First-principles data

crystal  symmetry  system  theory  result  lab value
Nb₄MoGaAl₂  Fmmm  -  r2SCAN  heat of formation -0.33 eV atom⁻¹  -
BiCd₂SbI₄  R3m  -  HSE06  computed lowest direct bandgap 1.23 eV  -
CdV₄O₁₁  Cmcm  -  r2SCAN  modulus of elasticity in shear 21 GPa; modulus of elasticity 53 GPa  -
calcite-type InBO₃  -  -  r2SCAN  heat of formation -2.29 eV atom⁻¹  -
Na₂ZnF₄  Pbam  -  r2SCAN  ρ_calc 3.73 g/cm^3; energy above the convex hull of competing phases -5 meV/atom; E_coh 3.85 eV atom⁻¹  -
In₅F₁₂  Im3̄  (310) surface plane  r2SCAN+rVV10  surface formation energy 0.31 J m⁻²  -
As2Se3  C2/m  (101) surface  r2SCAN+rVV10  surface formation energy 0.25 J m⁻²  -
B₉C₂N₉  P1  (001) surface plane  r2SCAN+rVV10  surface formation energy 0.21 J m⁻²  -
AgO2  P-3m1  -  r2SCAN+rVV10  bulk modulus B0 89 GPa  -
BaSr₂BiF₄  P4mm  -  r2SCAN, for the best-conducting or the mean polarisation  threshold energy for interband transitions to give ε″ = 1 (most conductive or averaged polarisation) 3.58 eV; lowest plasmon energy (best-conducting or mean polarization) 2.19 eV  -
vulcanite CuTe  -  -  r2SCAN+D4  volume per atom 22.8 Å³ per atom  volume = 22.45 Å³/atom (diffraction)
Hg₃IrO₆  R3̄  -  r2SCAN  modulus of elasticity in shear 18 GPa; modulus of elasticity 50 GPa  -